Calculations on Ru4CuNi (P3m1) with DFT (r2SCAN) yield a volume per atom of 13 A^3/atom.

With rVV10, we obtain for tetragonal V5MnFe4 (P4/mmm, No. 123) an electronic DOS in a window of about ±0.2 eV centered on the Fermi energy of 1.181 states/eV per atom, an electron spin polarization in an energy window around EF of 58.84 %, a Hill shear modulus of 76.31 GPa, an E_Hill of 204.8 GPa, a C11 of 312.6 GPa and a C12 of 165.4 GPa.

With r2SCAN+D4, we obtain for triclinic C20H13Br2As (P-1, No. 2) a conduction-band effective mass of 2.65 mₑ.

Calculations on AgZn5 (P-62m) with DFT (PBEsol) yield an enthalpy of formation of 0.0 eV/atom.

Calculations on triclinic C10H14O4Pt (P-1, No. 2) with rVV10 yield a volume per atom of 9 A^3/atom. Measurements on C10H14O4Pt (P-1) find a volume of 9.54 Å³/atom (200 K, diffraction).

With LMBJ, we obtain for trigonal CsRbCaFeH6 (P3m1, No. 156) a conduction-band effective mass of 0.77 mₑ.

With N12, we obtain for hexagonal LiBa2CuAs2 (P-6m2, No. 187) (with the lattice vectors of LiBa2CuP2) a calculated Eg of 0.2 eV.

Calculations on RhIn2 (Fm-3m) with DFT-LDA yield an electronic DOS in a window of about ±0.2 eV centered on the Fermi energy of 0.525 states/eV per atom and a mean carrier speed at the Fermi energy of 8.312 10⁵ m/s.

With DFT (PBEsol), we obtain for AgAlSiTe2Se2 (P1) a calculated Eg of 1.3 eV.

With DFT (r2SCAN), we obtain for orthorhombic Pb2SO (Pmma, No. 51) an electronic DOS in a window of about ±0.2 eV centered on the Fermi energy of 0.028 states/eV per atom.

Calculations on Föppl-structure lithium peroxide with TASK yield an onset of the high-absorption region (α ≥ 10/μm) of 5.797 eV, a 589 nm reflectivity of 5.351 %, a RI at 589 nm of 1.602, a 589 nm extinction coefficient of 0.000, a RI at 193 nm of 1.824 and a 193 nm extinction coefficient of 0.616.

With r2SCAN+SOC, we obtain for trigonal Pt2ZnSi2 (P-3m1, No. 164) (pressurized to 8 GPa) a volume per atom of 15 A^3/atom.

With DFT (PBEsol), we obtain for 2H-LiTaS2 (P6_3/mmc, No. 194) a calculated Eg of 0.7 eV.

Calculations on trigonal Li14P2N6O3 (P-3, No. 147) ((0001) biaxial strain, ε = -1.2%) with DFT (PBEsol) yield a calculated Eg of 3.9 eV.

Calculations on rhombohedral La2Co2Ge (R-3m, No. 166) with DFT (r2SCAN) yield an electronic DOS in a window of about ±0.2 eV centered on the Fermi energy of 1.070 states/eV per atom.

Calculations on Fe3B (I-42m) with SOGGA yield a magnetic moment per atom of 1.3 Bohr magnetons per atom.

With BLYP, we obtain for trigonal Al2BN2Sb (P3m1, No. 156) (remark: doubtful: it includes the strain energy of another functional's geometry) an enthalpy of formation of -0.5 eV/atom.

Calculations on tetragonal carbon dioxide (P4_2/mnm, No. 136) with DFT-LDA yield an enthalpy of formation of -1.4 eV/atom.

With r2SCAN+rVV10, we obtain for LaFe4Al8 (I4/mmm) (-0.75% biaxial strain in the (001) plane) (remark: doubtful) an E_strain of 1.526 meV atom⁻¹ and an average in-plane stress (tensile positive) of -2.086 GPa.

Calculations on tetragonal PtAgIr6 (P4/mmm, No. 123) with PET-OMat-S (machine-learned potential) yield a Hill shear modulus of 120.3 GPa, an E_Hill of 315.3 GPa, a C11 of 401.7 GPa, a C12 of 217.7 GPa, a C13 of 212.3 GPa and a C33 of 400.4 GPa.

Calculations on cubic krypton (Im-3m, No. 229) with rVV10 yield a conduction-band effective mass of 0.43 mₑ. Experiment gives Kr (solid, Fm-3m) an electron mass of 0.5 m_e (from Wannier series of methyl iodide impurity, impurity absorption spectra).

With DFT (r2SCAN), we obtain for trigonal LiYbAg2P2 (P-3m1, No. 164) a B0 of 76 GPa.

Calculations on CaCuAs (P4/nmm) with DFT (r2SCAN) yield an energy per atom referenced to the P63/mmc structure of 94.09 meV atom⁻¹.

With DFT (PBEsol), we obtain for tetragonal FeCo4AgGa2 (P4/mmm, No. 123) an enthalpy of formation of 0.0 eV/atom.